Calculated properties

| compound | space group | case | measured | method | remark | result |
|---|---|---|---|---|---|---|
| nitrogen tetroxide | C2/m | spin-restricted | N2O4 (solid, Im-3): density = 1.979 g/cm³ (78 K) | r²SCAN+rVV10 | - | density ρ 1.81 g/cm3; energy of cohesion 3.68 eV per atom |
| Sr2HfTiO6 | P4/mbm | - | - | DFT-r2SCAN | - | net spin moment 0.00 μB per atom |
| perovskite GdTiO3 | - | - | - | r²SCAN+U | - | computed direct band gap 1.14 eV |
| Y3MnAu5 | R-3 | - | volume = 20.97 Å³/atom (293 K, diffraction) | DFT-r2SCAN | - | volume 21.1 Å³/atom |
| CaCuF4 | I4/mcm | - | - | r²SCAN+rVV10 | - | density ρ 4.05 g/cm3; energy relative to competing phases -14 meV/atom; energy of cohesion 4.74 eV per atom |
| Ba4As3 | I-43d | - | - | r²SCAN+rVV10 | - | volume 34.8 Å³/atom |
| BaCd2P2 | Pnma | - | - | DFT-r2SCAN | - | density ρ 5.56 g/cm3; energy relative to competing phases 27 meV/atom; energy of cohesion 2.92 eV per atom |
| NaTmMg2Pb4 | I4/mmm | - | - | DFT-r2SCAN | 4f moments left out | net spin moment 0.00 μB per atom |
| AuGaCl5 | C2 | - | - | r²SCAN+D4 | - | volume 28.8 Å³/atom |
| rubidium magnesium fluoride | P6_3/mmc | - | - | DFT-HSE06 | - | computed band-gap energy 9.07 eV |
| BaCa2As2 | P-3m1 | - | - | r²SCAN+rVV10 | - | density ρ 3.75 g/cm3; energy relative to competing phases -35 meV/atom; energy of cohesion 3.97 eV per atom |
| GdBiSe3 | R3c | - | - | r²SCAN+rVV10 | - | net spin moment 0.00 μB per atom |
| elpasolite Rb2NaNiF6 | - | - | - | r²SCAN+U | - | ΔEf -2.66 eV per atom |
| SmBi2O4Br | P4/mmm | - | - | DFT-HSE06 | 4f levels left out | computed direct band gap 2.78 eV |
| Ti2S2F | I4/mmm | - | - | DFT-PBE | - | density ρ 3.89 g/cm3; energy relative to competing phases 127 meV/atom; energy of cohesion 5.43 eV per atom; Fermi-level density of states 0.77 per eV per atom |
| RbFe2TaS4 | Cm | - | - | r²SCAN+rVV10 | - | current spin polarization along the optimal direction 0.0 %; largest altermagnetic band splitting 0.00 eV; mean altermagnetic band splitting 0.000 eV; altermagnetic (AM) stabilisation energy ΔE = min(E_non-AM) − min(EAM) -4.7 meV per magnetic atom |
| Ca3TlAs | Cmcm | - | - | DFT-r2SCAN | the magnetic order is undecided | max. atomic moment 0.19 μ_B; net magnetization 0.07 T; spin polarization ratio at the Fermi energy (absolute value) 43 %; ferromagnetic stabilization energy relative to the lowest competing magnetic order 0.5 meV per magnetic atom |
| Mn3Rh3GaSi2 | P-62m | - | - | DFT-PBE | - | ΔEf -0.43 eV per atom |
| Pr2Ga | P6_3/mmc | - | - | DFT-r2SCAN | 4f moments left out; the magnetic order is undecided | net spin moment 0.25 μB per atom |
| RbKNaAs | F-43m | - | - | DFT-r2SCAN | - | ΔEf -0.44 eV per atom |
| ScB2CO6 | P1 | - | - | DD-r²SCANH | - | computed band-gap energy 6.61 eV |
| YNi2Ga2 | I4/mmm | - | - | DFT-r2SCAN | - | max. atomic moment 0.35 μ_B; net magnetization 0.00 T; spin polarization ratio at the Fermi energy (absolute value) 0.0 %; ferromagnetic stabilization energy relative to the lowest competing magnetic order -3 meV per magnetic atom |
| Co2H | Pnnm | - | - | DFT-PBE | - | volume 7.9 Å³/atom |
| K2TiTe3 | Cmc2_1 | - | - | DFT-PBE | - | density ρ 3.64 g/cm3; energy of cohesion 3.28 eV per atom |
| Cs4Fe4O7F2 | P321 | - | - | DFT-r2SCAN | - | ΔEf -1.99 eV per atom |
| Ni2CoSe3 | P6_3/mcm | - | - | r²SCAN+rVV10 | - | ΔEf -0.30 eV per atom |
| CuFeF4 | I4/mcm | - | - | DFT-r2SCAN | the magnetic order is undecided | max. atomic moment 3.73 μ_B; net magnetization 0.14 T; spin polarization ratio at the Fermi energy (absolute value) 12 % |
| KFeAs | P4/nmm | transition: Néel | - | r²SCAN linear response | - | Weiss temperature from linear-response exchange parameters -708 K |
| MgNiMnF6 | P4_2nm | - | - | r²SCAN+U | the magnetic order is undecided | max. atomic moment 4.25 μ_B; net magnetization 0.00 T; ferromagnetic stabilization energy relative to the lowest competing magnetic order -11 meV per magnetic atom |
| LiThSi | I4/mmm | spin-restricted | - | DFT-r2SCAN | - | shear modulus G 36 GPa; modulus of elasticity in tension 83 GPa |
| Mg4Ni2GeO8 | I4/mmm | - | - | r²SCAN+U | - | largest altermagnetic band splitting 0.58 eV; mean altermagnetic band splitting 0.063 eV; altermagnetic (AM) stabilisation energy ΔE = min(E_non-AM) − min(EAM) 29.3 meV per magnetic atom |
| Mn4FeCo2 | P4/nmm | - | - | DFT-r2SCAN | - | max. atomic moment 3.46 μ_B; net magnetization 0.00 T; spin polarization ratio at the Fermi energy (absolute value) 0.0 % |